Compound; Space group; Case; Theory; Remark; Result; measured
hexagonal close-packed ruthenium; -; neutral vacancy, simulation box of 36 atoms; PBE; -; density of electronic states g(E) within roughly 0.4 eV on either side of the Fermi level 0.888 states/eV per atom; -
TaMoSe4; P-6m2, no. 187; neutral vacant Se site (next to 3 Mo), simulation box of 24 atoms; LDA; -; density of electronic states g(E) within roughly 0.4 eV on either side of the Fermi level 0.495 states/eV per atom; -
CoCuAl4; P4/mmm, no. 123; neutral Al-on-Cu antisite defect, simulation box of 24 atoms; PBE; -; density of electronic states g(E) within roughly 0.4 eV on either side of the Fermi level 0.443 states/eV per atom; -
HfTi4N5; I4/m, no. 87; -; BLYP; -; density of electronic states g(E) within roughly 0.4 eV on either side of the Fermi level 0.434 states/eV per atom; -
NbTi3O8; P2/m; -; PBEsol; doubtful; density of electronic states g(E) within roughly 0.4 eV on either side of the Fermi level 0.324 states/eV per atom; -
IrNi7Ge2Si6; Pm, no. 6; neutral native Si interstitial, simulation box of 32 atoms; LDA; -; density of electronic states g(E) within roughly 0.4 eV on either side of the Fermi level 0.309 states/eV per atom; -
KMnAs; P4/nmm, no. 129; neutral O interstitial defect, simulation box of 24 atoms; PBEsol; doubtful; "density of electronic states g(E) within roughly 0.4 eV on either side of the Fermi level 0.341 states/eV per atom; spin polarization near the Fermi level 5.32 %"; -
Zr2Mo2C3Si; P63mc, no. 186; -; PBE; -; density of electronic states g(E) within roughly 0.4 eV on either side of the Fermi level 0.384 states/eV per atom; -
Au2GaSn2Bi; P-4m2, no. 115; -; r²SCAN; doubtful; density of electronic states g(E) within roughly 0.4 eV on either side of the Fermi level 0.467 states/eV per atom; -
Hf3Zr2Sn; Pmm2, no. 25; Na incorporated on the Zr sublattice (site 3 of 3), 1-in-8 replacement; PBEsol; -; density of electronic states g(E) within roughly 0.4 eV on either side of the Fermi level 0.948 states/eV per atom; -
HfZrTiN3; P3m1, no. 156; -; WC; -; density of electronic states g(E) within roughly 0.4 eV on either side of the Fermi level 0.334 states/eV per atom; -
θ-CuGa2; -; Al incorporated on the Ga sublattice, 6.25% Al substitution; PBEsol; -; density of electronic states g(E) within roughly 0.4 eV on either side of the Fermi level 0.258 states/eV per atom; -
Hg2MnReO6; Fm-3m, no. 225; -; r²SCAN; not the ground state; "density of electronic states g(E) within roughly 0.4 eV on either side of the Fermi level 0.368 states/eV per atom; spin polarization near the Fermi level 38.17 %; maximum local spin moment 3.631 μB"; -
Ag5InSn2; Pmm2; -; PBEsol; -; density of electronic states g(E) within roughly 0.4 eV on either side of the Fermi level 0.305 states/eV per atom; -
SnGeSi; P3m1, no. 156; -; PBEsol; -; density of electronic states g(E) within roughly 0.4 eV on either side of the Fermi level 0.056 states/eV per atom; -
Pb3C2Ge; P3m1; -; PBE+D3; -; density of electronic states g(E) within roughly 0.4 eV on either side of the Fermi level 0.255 states/eV per atom; -
TaNbN2; Pmm2, no. 25; -; LDA; -; density of electronic states g(E) within roughly 0.4 eV on either side of the Fermi level 0.099 states/eV per atom; -
TaMo3S8; P-6m2, no. 187; N incorporated on the S sublattice (site 1 of 4), 3.12% N substitution; r²SCAN+D3(BJ); -; density of electronic states g(E) within roughly 0.4 eV on either side of the Fermi level 0.169 states/eV per atom; -
TaMoS3Se; P3m1, no. 156; neutral vacant Mo site, simulation box of 24 atoms; optB88-vdW; -; density of electronic states g(E) within roughly 0.4 eV on either side of the Fermi level 0.540 states/eV per atom; -
Mo3ReS7Te; P3m1; neutral Re-on-Mo antisite (site 1 of 3), 36-atom cell; r²SCAN+rVV10+SOC; -; density of electronic states g(E) within roughly 0.4 eV on either side of the Fermi level 0.345 states/eV per atom; -
HfZr3CN3; Pmmm, no. 47; neutral N-on-C antisite defect, simulation box of 32 atoms; r²SCAN; -; density of electronic states g(E) within roughly 0.4 eV on either side of the Fermi level 0.293 states/eV per atom; -
ZrWC; P3m1, no. 156; -; revTPSS; -; density of electronic states g(E) within roughly 0.4 eV on either side of the Fermi level 0.559 states/eV per atom; -
SnCdSe2; P4/mmm, no. 123; In incorporated on the Cd sublattice, 1-in-8 replacement; LDA; -; density of electronic states g(E) within roughly 0.4 eV on either side of the Fermi level 0.215 states/eV per atom; -
Hf8N5; P-4m2, no. 115; P incorporated on the N sublattice (site 3 of 4), 1-in-10 replacement; PBEsol; -; density of electronic states g(E) within roughly 0.4 eV on either side of the Fermi level 0.458 states/eV per atom; -
Be6MnFeCo2Zn6; I-42m, no. 121; -; vdW-DF-cx; -; "density of electronic states g(E) within roughly 0.4 eV on either side of the Fermi level 0.480 states/eV per atom; spin polarization near the Fermi level 0.46 %; maximum local spin moment 1.898 μB"; -
LiBeIrCu; F-43m, no. 216; Ni incorporated on the Ir sublattice, 25% Ni substitution; rSCAN; doubtful; density of electronic states g(E) within roughly 0.4 eV on either side of the Fermi level 0.277 states/eV per atom; -
NaLiTi4O8; F-43m, no. 216; -; GFN1-xTB (tight binding); -; "density of electronic states g(E) within roughly 0.4 eV on either side of the Fermi level 0.536 states/eV per atom; polycrystalline shear modulus in the Voigt-Reuss-Hill approximation 34.70 GPa; E_Hill 95.82 GPa; largest normal-mode wavenumber at the simulation cell's Brillouin-zone center 681.9 cm^-1; ΔH_mix relative to LiTi2O4 (I41/amd) and NaTi2O4 (I41/amd) 10.81 meV/atom; VRH Poisson's ratio 0.381"; -
CuGaAl; F-43m, no. 216; neutral vacant Ga site, simulation box of 24 atoms; PBEsol; -; density of electronic states g(E) within roughly 0.4 eV on either side of the Fermi level 0.309 states/eV per atom; -
ZrTiS3Se; P3m1, no. 156; As incorporated on the Se sublattice, 1-in-4 replacement; rev-vdW-DF2; -; density of electronic states g(E) within roughly 0.4 eV on either side of the Fermi level 0.344 states/eV per atom; -
sudovikovite (platinum diselenide); -; P incorporated on the Se sublattice, 16.7% P substitution; r²SCAN+D3(BJ); doubtful: the average over energy may be far from the value at the Fermi level itself, and can even change the other way; density of electronic states g(E) within roughly 0.4 eV on either side of the Fermi level 0.226 states/eV per atom; -
cobalt titanate; R-3, no. 148; -; PBE+rVV10L; -; "density of electronic states g(E) within roughly 0.4 eV on either side of the Fermi level 0.429 states/eV per atom; spin polarization near the Fermi level -95.76 %; maximum local spin moment 2.522 μB"; ordered moment 3.08 μB (ilmenite, for Co, 1.5 K, neutron powder diffraction)
RhNiAs; P4/nmm, no. 129; -; PBEsol; -; density of electronic states g(E) within roughly 0.4 eV on either side of the Fermi level 0.251 states/eV per atom; -